First-principles data

| Crystal | Space group | System | Method | Atomic volume [Å3/atom] | expt. |
|---|---|---|---|---|---|
| Ag3PS4 (silver orthothiophosphate) | Pmn2_1 | - | r2SCAN | 21.3 | volume = 21.32 Å³/atom (diffraction) |
| GaIn2BiO6 | R3 | - | PBE | 13.3 | - |
| β-AlGaO3 | - | - | MACE-MPA-0 (machine-learned potential) | 10.4 | - |
| V4La2Sr2O11 | P1 | - | PBE+U | 13.2 | - |
| CsPbI3 (caesium lead triiodide) | I4/mcm | - | PBE | 50.9 | CsPbI3 (Pnma): volume = 44.39 Å³/atom (293 K, diffraction) |
| NbHf3S8 | Pm-3m | at 4.5 GPa | CHGNet 0.3.0 (machine-learned potential) | 19.1 | - |
| NbNiSi4 | F222 | at 4 GPa | optB88-vdW | 13.9 | - |
| PtS | P42/mmc | - | r2SCAN | 18.7 | volume = 18.36 Å³/atom (diffraction) |
| PbGe2Se3 | Immm | - | PBEsol | 23.8 | - |
| MgPdZn | Imma | - | SevenNet-l3i5 (machine-learned potential) | 16.7 | - |
| Sc2O3 (scandium sesquioxide) | R-3c | at 10 GPa | rigid-ion Morse (force field) | 11.3 | Sc2O3 (Ia-3) at ambient pressure: volume = 11.92 Å³/atom (diffraction) |
| Fe2Pt3Pd3 | P4mm | +2.4% biaxial strain in the (001) plane | PBEsol | 14.4 | - |
| Li2H2OSe | Pm | - | LDA | 11.4 | - |
| CuLi2 | R3m | - | PET-OMAD-S (machine-learned potential) | 13.8 | - |
| Al3Ir | R-3m | - | PET-OMAD-S (machine-learned potential) | 15.2 | - |
| Ga3Co | P4_2/mnm | - | PET-OMat-S (machine-learned potential) | 16.0 | volume = 15.33 Å³/atom (diffraction) |